Simulation summary

DFT-r2SCAN run on Ag2Zn(CO3)2 [R-3, #148] (remark: without LO-TO splitting) finished: highest-frequency Γ mode without LO–TO splitting = 1375 cm⁻¹
DFT-r2SCAN run on Ag3SBr [Cmcm] (remark: has imaginary modes; without LO-TO splitting) finished: highest-frequency Γ mode without LO–TO splitting = 296 cm⁻¹
DFT-r2SCAN run on CuAsO2 [C2, #5] (remark: without LO-TO splitting) finished: highest-frequency Γ mode without LO–TO splitting = 772 cm⁻¹
DFT-r2SCAN run on cesium cadmium nitrite [R3, #146] (remark: without LO-TO splitting) finished: highest-frequency Γ mode without LO–TO splitting = 1384 cm⁻¹
DFT-r2SCAN run on Ca3Ga2P4 [Pnnm, #58] (remark: without LO-TO splitting) finished: highest-frequency Γ mode without LO–TO splitting = 368 cm⁻¹
r²SCAN+rVV10 run on ordered ZnTe0.75Se0.25 [P-43m, #215] (remark: without LO-TO splitting) finished: highest-frequency Γ mode without LO–TO splitting = 191 cm⁻¹
DFT-r2SCAN run on InGe2NbO8 [I-4m2, #119] (remark: without LO-TO splitting) finished: highest-frequency Γ mode without LO–TO splitting = 908 cm⁻¹
DFT-r2SCAN run on SrSO4 [P21/c] (remark: without LO-TO splitting) finished: highest-frequency Γ mode without LO–TO splitting = 1171 cm⁻¹; vs experiment: SrSO4 (Pnma): highest zone-centre phonon 1190 cm⁻¹ (295 K, Raman spectroscopy)
DFT-r2SCAN run on KAu(IO3)4 [P1] (remark: without LO-TO splitting) finished: highest-frequency Γ mode without LO–TO splitting = 824 cm⁻¹
r²SCAN+rVV10 run on osmium tetrachloride [Cmmm, #65] (remark: without LO-TO splitting) finished: highest-frequency Γ mode without LO–TO splitting = 376 cm⁻¹
r²SCAN+U run on ludwigite-type Ni5SnO4(BO3)2 [Pnma, #62] (remark: without LO-TO splitting) finished: highest-frequency Γ mode without LO–TO splitting = 1342 cm⁻¹
r²SCAN+U run on Ag2VF6 [P42/mnm, #136] (remark: has imaginary modes; without LO-TO splitting) finished: highest-frequency Γ mode without LO–TO splitting = 613 cm⁻¹
DFT-r2SCAN run on M'-fergusonite holmium tantalate (remark: without LO-TO splitting) finished: highest-frequency Γ mode without LO–TO splitting = 818 cm⁻¹
r²SCAN+rVV10 run on SrYScTe4 [P2/m, #10] (remark: without LO-TO splitting) finished: highest-frequency Γ mode without LO–TO splitting = 226 cm⁻¹
r²SCAN+rVV10 run on Cs3In2I7 [I4/mmm, #139] (remark: has imaginary modes; without LO-TO splitting) finished: highest-frequency Γ mode without LO–TO splitting = 130 cm⁻¹
r²SCAN+rVV10 run on Cs2ThBr5Cl [I4mm, #107] (remark: without LO-TO splitting) finished: highest-frequency Γ mode without LO–TO splitting = 275 cm⁻¹
DFT-r2SCAN run on Ba3ZnPtO6 [R-3c, #167] (remark: without LO-TO splitting) finished: highest-frequency Γ mode without LO–TO splitting = 597 cm⁻¹
r²SCAN+rVV10 run on LiAgGa2Te4 [I-4, #82] (remark: without LO-TO splitting) finished: highest-frequency Γ mode without LO–TO splitting = 330 cm⁻¹
r²SCAN+U+rVV10 run on molybdenum oxytrifluoride [Cm, #8] (remark: without LO-TO splitting) finished: highest-frequency Γ mode without LO–TO splitting = 891 cm⁻¹
DFT-r2SCAN run on Ba2SnO2Se2 [I4/mmm] (remark: without LO-TO splitting) finished: highest-frequency Γ mode without LO–TO splitting = 335 cm⁻¹
DFT-r2SCAN run on CaSnS3 [R-3] (remark: without LO-TO splitting) finished: highest-frequency Γ mode without LO–TO splitting = 337 cm⁻¹
DFT-r2SCAN run on alpha-TeO2 [P41212] (remark: without LO-TO splitting) finished: highest-frequency Γ mode without LO–TO splitting = 780 cm⁻¹; vs experiment: highest zone-centre phonon 784 cm⁻¹ (alpha-TeO2 tetragonal, single crystal, polarized Raman)
DFT-r2SCAN run on Sr2Mg3H10 [C2/m, #12] (remark: has imaginary modes; without LO-TO splitting) finished: highest-frequency Γ mode without LO–TO splitting = 1525 cm⁻¹
DFT-r2SCAN run on CaMg2Ti2O7 [Cmc21, #36] (remark: without LO-TO splitting) finished: highest-frequency Γ mode without LO–TO splitting = 775 cm⁻¹
r²SCAN+rVV10 run on TaF5 [C2/m] (remark: without LO-TO splitting) finished: highest-frequency Γ mode without LO–TO splitting = 751 cm⁻¹
r²SCAN+U run on Ba2ScWO6 [R-3m, #166] (remark: without LO-TO splitting) finished: highest-frequency Γ mode without LO–TO splitting = 793 cm⁻¹
DFT-r2SCAN run on ordered Ga0.5Al1.5O3 [P-1, #2] (remark: without LO-TO splitting) finished: highest-frequency Γ mode without LO–TO splitting = 821 cm⁻¹
DFT-r2SCAN run on GaRhS3 [Pnma, #62] (remark: without LO-TO splitting) finished: highest-frequency Γ mode without LO–TO splitting = 416 cm⁻¹
DFT-r2SCAN run on LiZr2(AsO4)3 [R-3c] (remark: has imaginary modes; without LO-TO splitting) finished: highest-frequency Γ mode without LO–TO splitting = 1013 cm⁻¹
DFT-r2SCAN run on BaCu2SiSeS3 [P1, #1] (remark: without LO-TO splitting) finished: highest-frequency Γ mode without LO–TO splitting = 509 cm⁻¹
r²SCAN+U run on Mn3VO8 [Cmc21, #36] (remark: without LO-TO splitting) finished: highest-frequency Γ mode without LO–TO splitting = 712 cm⁻¹
DFT-r2SCAN run on Sr6AlIr2O12 [C2/m, #12] (remark: without LO-TO splitting) finished: highest-frequency Γ mode without LO–TO splitting = 799 cm⁻¹